Formula	Symmetry	Case	Functional	Result	lab value
ScInN2	P3m1, No. 156	-	PBE	V/N 15 Å^3/atom	-
Y2BiO2(100) slab	I4/mmm, No. 139	slab thickness = 5.8 Å	PBE	nearest-neighbor distance averaged over all atoms 2.357 Å; vertical distance between the film's topmost and bottommost nuclei 4.014 Å; minimum nearest-neighbour distance 2.121 Å	-
wurtzite CdTe	P6_3mc, No. 186	-	PBEsol	V/N 34 Å^3/atom	CdTe (F-43m): volume = 34.01 Å³/atom (diffraction)
InBP2(11-20) slab	R3m, No. 160	slab thickness = 3.6 Å	r2SCAN+SOC	valence band maximum below the vacuum level 5.6 eV	-
Li3Co2VO6	C2/m, No. 12	-	PBEsol	cell length a 14.73 Å; cell parameter along the b axis 2.831 Å; c-axis lattice parameter 4.978 Å	-
W4S5Te3	Cm	-	PBE+D3(BJ)	V/N 20 Å^3/atom	-
Ge2Bi2InGaSe8	-	sheet	PBE	nearest-neighbor distance averaged over all atoms 2.709 Å; height difference Δz between the highest and lowest atoms 10.20 Å; cell length a 3.976 Å; cell parameter along the b axis 7.076 Å; average nearest-neighbor distance around In (CN = 6) 2.831 Å; average nearest-neighbor distance around Ga (CN = 6) 2.794 Å	-
hexagonal LaCl3	P63/m	neutral La vacancy, 24-atom cell	PBEsol	M_tot per cell 3 μB; largest single-site spin moment (m_max) 0.298 μB	-
ZnHgSeTe	R3m, No. 160	-	HSE06	calculated electronic band gap 0.2 eV	-
GaAlO3	R3c, No. 161	v(Ga) (q = 0) defect, 40 atoms per supercell	PBEsol	mean outward NN displacement Δr around the defect 0.151 Å; maximum host-atom displacement 0.211 Å	-
Na2LiGaAs2(110) slab	Cmce, No. 64	slab thickness = 9.2 Å	PBE	calculated electronic band gap 0.7 eV	-
IrRh2Sn	I4/mmm, No. 139	-	PET-MAD-S 1.6 (machine-learned potential)	V/N 15 Å^3/atom	-